Computed values

Hf7Mo (space group I4/mmm), on the lattice of Ta7Mo | r2SCAN meta-GGA | N(E) within ~0.2 eV of EF 1.203 states/eV per atom
Mn3Fe2Co2 (space group Fmmm) | PBEsol+DMFT | largest screened d-shell local moment in the paramagnetic phase 3.344 μ_B | largest instantaneous d-shell moment m_inst 3.556 μ_B
Ag4Au5Pd (space group P2/m) | PET-OMat-S (machine-learned potential) (remark: without LO-TO splitting) | highest-frequency Γ mode without LO–TO splitting 157 cm-1
HfFe2Pd9 (space group P4/mmm) | DFT (PBEsol) (remark: without LO-TO splitting) | highest-frequency Γ mode without LO–TO splitting 216 cm-1
Fe9Al2Pt (space group P-3m1) | r2SCAN meta-GGA | N(E) within ~0.4 eV of EF 0.666 states/eV per atom | spin polarisation of the electronic states near the Fermi level -55.45 % | maximum site-projected spin moment 2.885 μ_B
Cu2Al3 (space group P-3m1), under uniaxial strain of +2.4% in the [1-100] direction | vdW-DF-cx | N(E) within ~0.2 eV of EF 0.291 states/eV per atom | strain energy per atom 2.418 meV/atom | σ_uniaxial (tensile > 0) 1.710 GPa
RhPdAs (space group P4/nmm) | HSE06 hybrid DFT | frequency of the lowest Γ-point optical mode (negative values denote imaginary frequencies) 56.96 cm-1
ordered NaSi0.75Ge0.25 (space group Pmm2), +1% equibiaxial strain in (010), other strain components zero | WC | N(E) within ~0.2 eV of EF 0.268 states/eV per atom
CaV2O4 (space group Fd-3m) | MS1 | maximum site-projected spin moment 1.872 μ_B; vs observed: CaV2O4 (antiferromagnetic low-temperature phase, P21/c): ordered moment 1.06 μB (for V, neutron powder diffraction)
MnPt2Al (space group Cmmm), +3% biaxial strain in the (010) plane, other dimensions held | r2SCAN meta-GGA (remark: not the ground state) | net magnetization 1.14 Bohr magnetons per atom
Ni3Au8 (space group C2/m) | SevenNet-0 (machine-learned potential) | K0 139 GPa
Ca4ZnTe4S (space group Immm) | DFT (PBEsol) | volume per atom 28.1 A^3/atom
TiZr6Bi (space group R-3) | mBEEF | N(E) within ~0.4 eV of EF 1.472 states/eV per atom
FeCoPt4Ni4 (space group P4mm) | DFT (PBEsol) | volume per atom 12.5 A^3/atom
Zr3Co8In (space group P3m1), FM ordering | DFT (PBEsol) | net magnetization 0.37 Bohr magnetons per atom
GaSF (space group P3m1), under 2 GPa | DFT-LDA | mh* (harmonic average over directions) 1.532 m₀